Compound; Symmetry; System; measured; Theory; Remark; Computed smallest valence-to-conduction band gap at the same k-point [eV]
indium gallium aluminum nitride (In2GaAlN4); #156; (11-20)-oriented surface, 6.7 Å film; -; HSE06@PBE; -; 1.775
ordered In0.5Al0.5Sb; #156; (11-20)-oriented surface, 4.5 Å film; -; PBEsol; -; 1.423
ordered Cd0.5Zn0.5S; #156; (11-20)-oriented surface, 3.9 Å film; -; PBE0@PBE; -; 4.487
AlBN2; Pmc21; -; -; PBE; -; 4.630
ordered Sb2Se1.5Te1.5; #6; -; -; HSE06@PBE; -; 0.606
layered LiNbO2; -; -; -; HSE06; -; 2.412
Hf-Zr-Ni-Sn compound HfZrNi2Sn2; #160; (11-20)-oriented surface, 8.5 Å film; -; PBE; doubtful: the gap is so narrow that the bands may be crossed or inverted; 0.090
1T-HfSe2; #164; 2D sheet, 4 layers; bulk HfSe2 (1T, P-3m1): smallest direct gap 2.02 eV (reflectivity); LDA (VWN); -; 1.250
gallium aluminum arsenide (Ga2AlAs3); #44; (010)-oriented surface, 12.2 Å film; -; PBE0@PBE; -; 2.559
SrCl2; Pnnm; (010) surface, 6.6 Å film; bulk SrCl2 (Fm-3m): band gap 7.5 eV (Cl K and L2); HSE06@PBE; -; 6.484
beta-GaN; -; -; band gap 3.23 eV (β, 300 K, direct); HSE06@PBE; -; 3.011
chalcopyrite ZnSnP2; #122; (110)-oriented surface, 7.9 Å film; bulk ZnSnP2 (chalcopyrite, I-42d): band gap 1.6 eV (direct, approximate value); PBEsol+D3; -; 1.109
lead selenide (PbSe); #63; 2D sheet, 3 layers; bulk PbSe (rocksalt, Fm-3m): smallest direct gap 0.29 eV (300 K, direct); PW91; -; 0.962
magnesium tantalum niobium oxide (MgTaNbO6); #113; (100)-oriented surface, 4.7 Å film; -; HSE06@PBE; -; 5.127
Al5P2As3; R3m; -; -; vdW-DF2; -; 2.236
ordered GaP0.2As0.8; #160; (11-20)-oriented surface, 7.9 Å film; bulk GaP0.2As0.8 (alloy, F-43m): band gap 1.62 eV (300 K); PBE; -; 1.421